Formula & Symmetry & System & Method & Result & observed \\
\hline
InCd$_7$Mg$_{23}$AgO$_{32}$ & Cm, #8 & - & r²SCANh & calculated bandgap 2.0 eV & - \\
AcVO$_4$ (actinium vanadium oxide) & P2$_1$/c, #14 & - & r2SCAN & bulk elastic modulus 98 GPa & - \\
intermetallic TiVMnFe & F-43m, #216 & - & r2SCAN & formation energy per atom -0.1 eV per atom & - \\
Lu$_2$Cr$_3$O$_{12}$ (lutetium chromium oxide) & Pbcn, #60 & - & r2SCAN & magnetic moment per atom 0.0 μB/atom & - \\
intermetallic Dy$_6$Ni$_{16}$Be$_7$ & Fm-3m, #225 & - & r2SCAN & bulk elastic modulus 122 GPa & - \\
Ti$_3$SiB$_4$ & P-6m2, #187 & - & r2SCAN & G 191 GPa; Young modulus 440 GPa & - \\
CuBaSeF & P4/nmm, #129 & (1 1 2)-oriented surface & r2SCAN & γ$_{surf}$ 0.5 J m-2 & - \\
ZrGe$_7$O$_{16}$ & P2, #3 & (1 0 2)-oriented surface & r2SCAN & γ$_{surf}$ 1.0 J m-2 & - \\
ZrGeO3 & P21/c & - & r2SCAN & calculated bandgap 2.6 eV & - \\
HfTi2TaNbC4N & Imm2 & - & r2SCAN & magnetic moment per atom 0.0 μB/atom & - \\
Zn$_3$Si$_5$C$_2$N$_6$ & I-43m, #217 & - & r2SCAN & formation energy per atom -0.8 eV per atom & - \\
CuAl2O3(OH) & Pmn21 & - & r²SCAN+D4 & mass per unit volume 4.32 g/cm^3; formation energy ΔE$_{cp}$ relative to the most competing phases 17 meV atom⁻¹ & - \\
Ti3TaRu3Cu2 & I4mm & - & r2SCAN & magnetic moment per atom 0.0 μB/atom & - \\
YNaSiO$_4$ & Pnma, #62 & - & HSE06 & calculated bandgap 6.1 eV & - \\
TlDySe$_2$ (thallium dysprosium selenide) & R-3m, #166 & interstitial hydrogen atom & the study of a defect (r²SCAN+rVV10, against HSE06's band edges) & formation energy of the defect with the Fermi level at mid-gap, under growth conditions that favour it 1.40 eV; H⁺ interstitial formation energy at the valence band edge 1.75 eV & - \\
Ga$_2$Cu$_2$Li$_4$Rb$_4$Se$_5$S$_3$ & C2, #5 & (1 1 -1)-oriented surface & r2SCAN & γ$_{surf}$ 0.4 J m-2 & - \\
MnNi$_2$CdSb$_2$ (manganese nickel cadmium antimonide) & I-42d, #122 & (2 1 1)-oriented surface & r2SCAN & γ$_{surf}$ 1.1 J m-2 & - \\
ZnI$_2$ (zinc iodide) & P1, #1 & - & r²SCAN+rVV10 & average volume per atom 36 Å³ per atom & - \\
Y$_2$TcRh$_5$B$_2$ (yttrium technetium rhodium boride) & I4/mmm, #139 & - & r2SCAN & bulk elastic modulus 183 GPa & - \\
La$_7$In$_3$O$_2$ (lanthanum indium oxide) & Cmmm, #65 & - & r2SCAN & average volume per atom 27 Å³ per atom & - \\
intermetallic HfPt$_7$Cu & P312, #149 & - & r2SCAN & mass per unit volume 19.33 g/cm^3; formation energy ΔE$_{cp}$ relative to the most competing phases 72 meV atom⁻¹; atomization energy per atom 6.07 eV per atom; electronic density of states at the Fermi level N(E$_F$) 0.66 per eV per atom & - \\
CuTcO$_4$ (copper technetium oxide) & P2$_1$/c, #14 & - & r2SCAN & bulk elastic modulus 151 GPa & - \\
NiMgGeO$_4$ & Imma, #74 & - & r²SCAN+U & bulk elastic modulus 192 GPa & - \\
Sc2ZrO & Cmmm & interstitial He & r2SCAN & binding energy for single-He insertion -1.93 eV; partial atomic volume of a single added He atom 4.8 Å³; Δμ$_{tot}$ of the cell upon incorporation of a single He atom 0.00 Bohr magnetons & - \\
monoclinic TaBiBa$_2$O$_6$ & - & (1 1 -2)-oriented surface & r2SCAN & γ$_{surf}$ 0.6 J m-2 & - \\
Pt$_3$Pd$_3$Na$_2$GeSi$_3$ & Cmmm, #65 & - & r2SCAN & magnetic moment per atom 0.0 μB/atom & - \\
BaFeO$_3$ (barium iron oxide) & R3m, #160 & neutral vacant oxygen site & r²SCAN+U & vacancy-induced Δμ$_{tot}$ 0.00 Bohr magnetons & - \\
CaO & Pm-3m & - & r²SCAN0 & average volume per atom 12 Å³ per atom & CaO (Fm-3m): volume = 13.92 Å³/atom (300 K, diffraction) \\
ScZrGe$_2$ (scandium zirconium germanide) & Cmcm, #63 & - & r2SCAN & mean energy for a set of vacant lattice sites 2.19 eV & - \\
LiLuTe$_2$ (lithium lutetium telluride) & P-3m1, #164 & - & r2SCAN & mass per unit volume 6.54 g/cm^3; formation energy ΔE$_{cp}$ relative to the most competing phases -39 meV atom⁻¹; atomization energy per atom 4.07 eV per atom & - \\
CaPaSb2 & I41/amd & - & r2SCAN & formation energy per atom -0.9 eV per atom & - \\
K4Li3Tl2Ga3F18 & P-3m1 & - & r2SCAN & calculated bandgap 5.6 eV & - \\